formula; symmetry; case; measured; theory; volume [Å³ per atom]
TiSi3C4; R3m; at 8 GPa; -; PBEsol; 10.6
ScIr2Ga; Fm-3m; -1% biaxial strain in the (110) plane; -; SevenNet-l3i5 (machine-learned potential); 15.3
ordered Cs2Si0.5Ge0.5S3; Cm; at 4 GPa; -; HSE06; 29.2
Ag2Se; P-3m1; -; Ag2Se (P212121): volume = 19.86 Å³/atom (290 K, diffraction); SevenNet-0 (machine-learned potential); 20.9
silver tetracyanoborate; P-43m; -2% uniaxial strain along [001]; -; SevenNet-l3i5 (machine-learned potential); 19.4
SrMgAl; P4/nmm; -; -; PBEsol; 28.7
LiPtGa; P63/mmc; -; -; r2SCAN; 14.5
Zr2InN; P63/mmc; +1% biaxial strain in the (11-20) plane; -; PBEsol; 17.3
Na2SrPbCl6; R3; -; -; MACE-MPA-0 (machine-learned potential); 29.9
Nb3In; Pm-3n; -1% biaxial strain in the (110) plane; unstrained Nb3In (Pm-3n): volume = 18.64 Å³/atom (diffraction); LDA; 17.9
BaYAgSe3; Cmcm; -; volume = 26.36 Å³/atom (diffraction); r2SCAN; 27.2
MgPb4Se3S2; Immm; -; -; PET-MAD-S 1.6 (machine-learned potential); 26.6
Fr2Ag5AuS4; C2/m; -; -; PBEsol; 30.8
Sn3Ge8Si; P3m1; -; -; r2SCAN; 25.5
ordered Cs0.5Rb0.5BiF4; C2; -; -; SevenNet-l3i5+D3(BJ) (machine-learned potential); 19.3
Sc6Sn2C; Fm-3m; -; -; HSE12; 20.5
Ag3CeBi2; P-3m1; -; -; HISS; 25.0
magnesium telluride; R-3m; -; MgTe (P63mc): volume = 33.00 Å³/atom (diffraction); r²SCAN+D3(BJ); 32.8
Ru5Ag3; Amm2; -; -; r²SCAN+SOC; 15.2
CsRb3Cu2O4; Amm2; -; -; PBEsol; 22.7
LiYTe2; I41/amd; -; -; HSE06; 28.7
BaCaBeSb2; Cmc21; at 0.5 GPa; -; r²SCANh+SOC; 29.7
VCu; Cmmm; -; -; r2SCAN; 12.5
LuOF; P21/c; -; -; MS0; 13.3